- cubic boron antimonide: r²SCAN+D3(BJ)-ATM calculated smallest direct gap 2.936 eV
- hexagonal cadmium selenide, under 2 GPa: r²SCAN0 calculated smallest direct gap 2.781 eV [lab value: CdSe (P63mc) at ambient pressure: band gap = 1.7 eV (300 K)]
- MgO3Zn2 (P63mc, No. 186): DFT-r2SCAN calculated smallest direct gap 1.882 eV [lab value: MgO3Zn2 (alloy, P63mc): band gap = 3.99 eV (film, optical transmission)]
- GaInN4Sc2 (Pmm2, No. 25), (001)-plane biaxial strain: +1%: AM05 calculated smallest direct gap 1.683 eV